DFT results

formula	symmetry	functional	atomic volume [Å^3/atom]	expt.
ScTi$_{3}$	Cmcm	r2SCAN	18.8	-
RbAu3Si	R3m	r2SCAN	23.4	-
Fe2TlSe2	I4/mmm	PBEsol	19.5	-
LuAlH$_{5}$F	I4mm	PBEsol+D3(BJ)	13.5	-
Zr4Nb4Bi3Sb	Amm2	r2SCAN	22.1	-
TaW$_{2}$Mo$_{2}$	R-3m	r2SCAN+SOC	16.2	-
CaZn$_{2}$Bi$_{2}$	P-3m1	r2SCAN	27.4	-
V$_{5}$Sb$_{4}$	I4/m	PBEsol	17.9	-
Y$_{3}$MnAl$_{3}$Ge$_{2}$	P-62m	MACE-MPA-0 (machine-learned potential)	19.9	-
Ti4GeSi	P4/mcc	MACE-MPA-0 (machine-learned potential)	15.8	-
lanthanum orthovanadate	I4$_{1}$/a	r2SCAN+D3(BJ)-ATM	13.4	LaVO4 (P21/c): volume 13.91 Å³/atom (diffraction)
TiNb3NiCu3	Pmm2	r2SCAN	14.7	-
Sr$_{5}$Nb$_{3}$VO$_{15}$	P3m1	PET-OMAD-S (machine-learned potential)	12.8	-
Mg$_{2}$Y$_{2}$Pd$_{8}$SnPb$_{3}$	Cm	r2SCAN	18.8	-
scandium orthoniobate	C2/m	MACE-MPA-0 (machine-learned potential)	14.2	-
Bi$_{2}$SeTe$_{2}$	C2/m	HSE06+D3	32.6	-
Ca$_{5}$MgTeS$_{5}$	Cm	SevenNet-l3i5 (machine-learned potential)	24.1	-
Sc$_{4}$C$_{2}$F$_{3}$	P-3m1	r2SCAN+D3(BJ)	12.9	-
Fe$_{3}$Si$_{4}$	C2/m	PBEsol	12.4	-
CrGeO$_{4}$	I4$_{1}$md	r2SCAN	9.4	-
rubidium aluminate	I-42d	r2SCAN	15.5	RbAlO2 (Fd-3m): volume 15.47 Å³/atom (diffraction)
Ni$_{6}$Zn$_{8}$Ga	R-3	PBEsol	13.3	-
ditantalum carbide	P-31m	PET-OMat-S (machine-learned potential)	14.0	Ta2C (P-3m1): volume 13.77 Å³/atom (293 K, diffraction)
KClF$_{6}$	R-3	HSE06	14.9	-